Simulation summary

Sc$_{6}$SnSiO$_{2}$ (No. 225)
functional: DFT (LDA)
mean atomic volume: 15.8 A^3/atom

HfRuIrAl (F-43m)
functional: DFT-PBEsol
mean atomic volume: 15.1 A^3/atom

CuAlS$_{2}$ (No. 6), at 0.5 GPa
functional: r2SCAN+D3(BJ)
mean atomic volume: 18.1 A^3/atom
measured: CuAlS2 (I-42d) at ambient pressure: volume = 18.57 Å³/atom (diffraction)

Sc$_{2}$InN$_{3}$ (No. 164)
functional: PET-MAD-S 1.6 (machine-learned potential)
mean atomic volume: 11.7 A^3/atom